Computed values

In the lab, CuZr2Sb3 (P-4m2) shows a = 3.94 Å (powder X-ray diffraction).
Task: estimate the r²SCAN result for CuZr2Sb3 (P-4m2).
Answer: a 3.928 Å and lattice constant c 8.631 Å